DFT results

According to PBEsol, CuPb₄S₂Te₃ (No. 107) has a density of 7.798 g/cm³, a mean distance to the nearest neighbour of 2.821 Å, a lattice constant a of 4.203 Å, a lattice constant c of 32.29 Å and a mean distance from the Cu site to its 6 nearest neighbours of 2.844 Å.
At the SevenNet-0 (machine-learned potential) level, RuVO₃ (No. 148) shows a lowest optical phonon at the zone centre (negative if imaginary) of 64.33 cm⁻¹.
According to PBEsol, CsRbMgI4 (Cmcm) has a volume of 43.6 Å³ per atom.
At the r2SCAN level, HfTi3Se8 (C2/m) (at 1 GPa) shows a longest distance from Se to its first shell of neighbours of 2.676 Å and a change in volume of -1.603 %.
At the PBEsol level, YCuSe₂ (No. 12) shows a formation energy of -1.24 eV per atom.
According to SCAN+rVV10, ScGaO3 (C2/c) has a theoretical band gap of 4.02 eV.
According to r2SCAN, VFe₃ (No. 221) (remark: doubtful) has a density of states within about 0.2 eV of the Fermi level of 0.972 states/eV per atom, a mean Fermi velocity of 2.165 10⁵ m/s, a spin polarisation near the Fermi level of -93.71 %, an elastic constant C11 of -59.72 GPa, an elastic constant C12 of 267.1 GPa and an elastic constant C44 of -181.5 GPa.
According to WC, PbSrInSbO₆ (No. 216) has a theoretical smallest direct gap of 1.253 eV.
At the r2SCAN level, YSc2GaN4 (Cm) shows a bulk modulus of 178 GPa.
At the rVV10 level, C5H10N2NiO8 (P-1) (at 2 GPa) shows a largest spin moment on one atom of 1.625 μB.
According to HSE06, 87R-SiC (No. 160) (under biaxial strain of +2.4% in the (0001) plane) (remark: doubtful: the result may have an error that comes from the set-up or the analysis) has a hole mass (harmonic mean over directions) of 0.561 m_e. As measured, unstrained SiC (phase not stated) has a hole mass of 1 m_e (mean value).
According to r2SCAN, ordered Si₀.₅Ge₀.₂₅Sn₀.₂₅ (No. 10) (under biaxial strain of +0.5% in the (010) plane) has a longest distance from Ge to its first shell of neighbours of 2.567 Å and a strain normal to the (010) plane of -0.354 %.
At the r2SCAN level, Y₆C₂N (No. 12) shows a lattice constant a of 15.88 Å, a lattice constant b of 3.587 Å, a lattice constant c of 7.310 Å, a density of 4.721 g/cm³, a mean distance to the nearest neighbour of 2.451 Å and a β of the conventional cell of 105.0 °.
At the PBEsol level, KRuF6 (R-3) shows a volume of 14.8 Å³ per atom.
According to PBEsol, Hf₃Zr₂WN₆ (No. 156) has a formation energy of -1.53 eV per atom.
According to HSE06, LaNi (No. 194) has a volume of 23.3 Å³ per atom.
According to r2SCAN, ScYAsSb (No. 160) has a formation energy of -1.47 eV per atom.
At the PBEsol level, Ba₂Fe₃O₅ (No. 65) shows a volume of 14.5 Å³ per atom.
According to rev-vdW-DF2, 1T-VTe₂ (No. 164) (+0.5% [0001] uniaxial strain) has a volume of 24.8 Å³ per atom. In the lab, unstrained VTe2 (C2/m) shows a volume of 24.47 Å³/atom (diffraction).
At the PBEsol level, ordered Ta₀.₈Nb₀.₂C (No. 87) shows a formation energy of -0.68 eV per atom.
At the EAM (force field) level, Fe₄PtPd₃ (No. 123) (remark: without LO-TO splitting) shows a highest zone-center phonon frequency of 242 cm⁻¹.
According to PBEsol+SOC, Cr₂TaZrC₄ (No. 10) (remark: not the ground state) has a net magnetic moment of 0.44 μB per atom.
At the HSE06 level, Li₂BeSnSe₄ (No. 82) (at 1.5 GPa) shows a volume of 22.1 Å³ per atom.
According to SevenNet-0 (machine-learned potential), LaNi₃PtIn₆ (No. 38) has a bulk modulus of 92 GPa.
According to r2SCAN, ZrSe (No. 194) has a bulk modulus of 124 GPa.
At the r²SCAN+D3(BJ) level, TaWZr2S8 (P3m1) shows a volume of 20.5 Å³ per atom.
According to PBEsol, wurtzite InN (under biaxial strain of +1.5% in the (0001) plane) (remark: doubtful: the gap is so narrow that the bands may be crossed or inverted) has a theoretical band gap of 0.02 eV. When unstrained InN (wurtzite, P63mc) is measured, the band gap is 0.7 eV (298 K, approximate).
At the HSE06 level, Cd₂HgS₂Te (No. 8) (at 1 GPa) shows a theoretical band gap of 0.95 eV.
According to PBEsol, LaIrC₂ (No. 76) has a volume of 14.9 Å³ per atom.
According to HSE06, Cu2CoGeSe4 (I-42m) (remark: not the ground state) has a largest spin moment on one atom of 2.516 μB.
At the MACE-MPA-0 (machine-learned potential) level, ScNaS₂O₈ (No. 12) shows a formation energy of -2.18 eV per atom.
According to r2SCAN, MgAg₅ (No. 12) has a mean distance from the Mg site to its 12 nearest neighbours of 2.907 Å.